Calculations on Al₃Co [P4/mmm, no. 123] with RPBE yield an electronic DOS in a window of about ±0.2 eV centered on the Fermi energy of 0.464 states/eV per atom and a mean magnitude of the group velocity on the Fermi surface of 5.696 10⁵ m/s.
Calculations on NaCl-type lithium fluoride with SCAN yield a volume of 7.8 Å^3/atom. Experimentally, LiF (Fm-3m) has a volume of 8.17 Å³/atom (diffraction).